According to CAM-B3LYP, monoclinic KNa2TlBrCl3 (Pm) has a min. optical phonon freq. at Γ (imag. as negative) of 46.96 cm^-1. According to hybrid DFT (HSE06), orthorhombic ordered Ag2ZnIn0.5Ga0.5 (Cmmm) (under uniaxial strain of +1.5% in the [001] direction) has a calculated band gap E_g of 0.0 eV. At the PET-OMat-S (machine-learned potential) level, tetragonal Ti3Mo2Ni (P4/mmm) shows a G_VRH of 21.37 GPa, a Hill-averaged Young's modulus of 61.34 GPa, an elastic modulus C11 of 214.0 GPa, an elastic modulus C12 of 149.1 GPa, an elastic modulus C13 of 116.8 GPa and an elastic modulus C33 of 234.7 GPa. At the DFT (PBEsol) level, tetragonal Nb3W2Al (P4/mmm) shows an electron-phonon resistivity at 300 K of 26 micro-ohm cm. At the DFT (r2SCAN) level, orthorhombic Ag2GeTe2S (Cmc2_1) shows a mean nearest-neighbour distance of Te of 2.548 angstrom. According to DFT (PBEsol), tetragonal Sr3Sc2O6 (I4/mmm) ((001) plane strained biaxially by -1.2%) has a volume per atom of 15 A^3/atom. According to PET-MAD-S 1.6 (machine-learned potential), HfNbTa2Ge2 (Cmcm) (at 10 GPa) has a volume per atom of 17 A^3/atom. At the HSE06+D3(BJ) level, 2H-niobium disulfide (under uniaxial strain of +2% in the [11-20] direction) shows a volume per atom of 18 A^3/atom. At the DFT (PBEsol) level, TiSnTe (P4/nmm) shows an elastic modulus C33 of 193.7 GPa, an elastic modulus C44 of 51.30 GPa, an isotropically averaged Drude plasma energy of 1.945 eV, a Drude ħω_p (ab-plane component) of 2.324 eV, a c-axis Drude plasma frequency of 0.738 eV and a bulk resistivity × MFP, directional mean of 42.86 10⁻¹⁶ Ω m². Experiment gives unstrained GaNbO4 (C2) a volume of 12.59 Å³/atom (diffraction). According to PET-OMat-S (machine-learned potential), GaNbO4 (F-43m) (-0.75% uniaxial strain along [110]) has a volume per atom of 26 A^3/atom. According to PET-OMat-S (machine-learned potential), TlMgYCl6 (P312) has a heat of formation of -2.1 eV/atom. At the DFT (r2SCAN) level, rhombohedral Si3C (R3m) (external pressure of 5 GPa) (remark: doubtful: the k-mesh, or the interpolation on it, may be too coarse) shows a volume per atom of 14 A^3/atom.